Task: estimate the r²SCAN result for Mg4SSe2Te (C2/m) (remark: without LO-TO splitting).
Answer: top zone-centre optical mode 331 cm^-1

Q: What does WC give for RhV (Pm-3m, No. 221)?
A: The magnetic moment per atom is 0.82 μB per atom.

Task: estimate the PET-MAD-S 1.6 (machine-learned potential) result for CaSnZn (C2/m, No. 12).
Answer: incompressibility 48 GPa

Task: estimate the HISS result for La2Zr3Zn2 (R3m).
Answer: volume 25.2 A^3/atom

Task: estimate the TASK result for CIn2S (P-4m2, No. 115).
Answer: conduction-band effective mass 0.10 m0

Q: What does GGA-PBEsol give for β-Ge2Mo (-2.4% uniaxial strain along [100])?
A: The volume is 14.7 A^3/atom.
When unstrained Ge2Mo (Pnma) is measured, the volume is 15.65 Å³/atom (diffraction).

Task: estimate the r²SCAN+D3(BJ) result for AsClS (P2_1/m, No. 11).
Answer: volume 23.4 A^3/atom

Task: estimate the HSE result for Cd3HgTe4 (R3m, No. 160).
Answer: calculated direct band gap 0.909 eV
In experiments on Cd0.75Hg0.25Te (alloy, F-43m), the optical gap is 1.15 eV (film, electrodeposited as x = 0.72, annealed at 300 C with Hg loss, optical absorption).

Task: estimate the CHGNet 0.3.0 (machine-learned potential) result for MgRhSc2 (P4mm, No. 99) (at 6 GPa).
Answer: lowest zone-centre optic mode frequency (negative when imaginary) 102.3 cm^-1

Q: What does r²SCAN+SOC give for Mo2Ti2Zr (R-3m, No. 166)?
A: The volume is 17.4 A^3/atom.

Task: estimate the r²SCAN result for Cd2Mg2SSe5Zn2 (C2, No. 5).
Answer: lowest zone-centre optic mode frequency (negative when imaginary) 47.26 cm^-1, average high-frequency dielectric constant 5.485 and direction-averaged n(0) 2.342

Task: estimate the WC result for Ag2BeSe4Ti (I-42m, No. 121).
Answer: conduction-band effective mass 2.58 m0

Task: estimate the GGA-PBEsol result for Cs2N2Se (R-3m, No. 166).
Answer: calculated band gap 1.14 eV

Q: What does PET-OMat-S (machine-learned potential) give for Fe5Mo (C2/m, No. 12) (on the lattice of MoCr5)?
A: The lowest zone-centre optic mode frequency (negative when imaginary) is 154.9 cm^-1.

Task: estimate the r²SCAN result for AsBr3Zn3 (Pm, No. 6).
Answer: formation energy -0.83 eV/atom

Q: What does WC give for AlMgRu (Pmmm, No. 47)?
A: The DOS within ~0.2 eV of EF is 0.536 states/eV per atom, the average Fermi velocity is 4.856 10⁵ m/s, the degree of spin polarisation around EF is -2.30 % and the largest single-site spin moment (m_max) is 0.193 Bohr magnetons.

Q: What does GGA-PBEsol give for InKS2 (R3m, No. 160)?
A: The calculated direct band gap is 2.072 eV.

Q: What does GGA-PBEsol give for CoMnRhTa (I-4m2, No. 119)?
A: The magnetic moment per atom is 0.00 μB per atom.

Task: estimate the MACE-MPA-0 (machine-learned potential) result for AgBr6Cs2Y (Fm-3m, No. 225).
Answer: volume 37.2 A^3/atom

Task: estimate the DFT-LDA result for MgZn5Se6 (P3m1).
Answer: hole conductivity effective mass (directional harmonic mean) 0.304 m0

Task: estimate the r²SCAN result for BrILi2 (I-42d, No. 122).
Answer: conduction-band effective mass 0.38 m0

Q: What does r²SCAN+rVV10 give for Al2AsSb (P3m1, No. 156) (-1% biaxial strain in the (0001) plane)?
A: The volume is 25.5 A^3/atom.

Task: estimate the PET-MAD-S 1.6 (machine-learned potential) result for CdHgS8Zn6 (P3m1, No. 156).
Answer: volume 21.0 A^3/atom

Q: What does PET-OMAD-S (machine-learned potential) give for AuHf2Rh (P4/mmm, No. 123) (remark: doubtful: it relaxed to a cell whose proportions differ from the given one's by over 8%; without LO-TO splitting)?
A: The top zone-centre optical mode is 139 cm^-1.

Task: estimate the WC result for FeLaMnPb2 (I-4m2, No. 119) (remark: not the ground state).
Answer: DOS within ~0.2 eV of EF 1.035 states/eV per atom, degree of spin polarisation around EF -47.48 % and largest single-site spin moment (m_max) 3.620 Bohr magnetons

Task: estimate the HSE03 result for CrN (I4/mmm).
Answer: volume 8.9 A^3/atom
As measured, CrN (Fm-3m) has a volume of 8.92 Å³/atom (diffraction).

Task: estimate the GGA-PBEsol result for ZrVC (P21/m).
Answer: volume 13.8 A^3/atom

Task: estimate the PBEsol+D3(BJ) result for Cs5AgCl4 (I4/mmm).
Answer: volume 40.1 A^3/atom

Q: What does SevenNet-0 (machine-learned potential) give for AlCa3O (Pm-3m, No. 221) (remark: without LO-TO splitting)?
A: The top zone-centre optical mode is 231 cm^-1.

Q: What does r²SCAN give for CsP3 (I4/mcm, No. 140) (remark: without LO-TO splitting)?
A: The top zone-centre optical mode is 824 cm^-1.

Q: What does PET-MAD-S 1.6 (machine-learned potential) give for Ni2OSe (Fmmm, No. 69) (remark: doubtful: the cell and its end members may not have kept one structure)?
A: The ΔH_mix relative to NiO (P42/mmc) and NiSe (P42/mmc) is 311.4 meV/atom.

Task: estimate the PET-OMAD-S (machine-learned potential) result for S3TeZn4 (R3m, No. 160) (-3% uniaxial strain along [0001]).
Answer: lowest zone-centre optic mode frequency (negative when imaginary) 37.21 cm^-1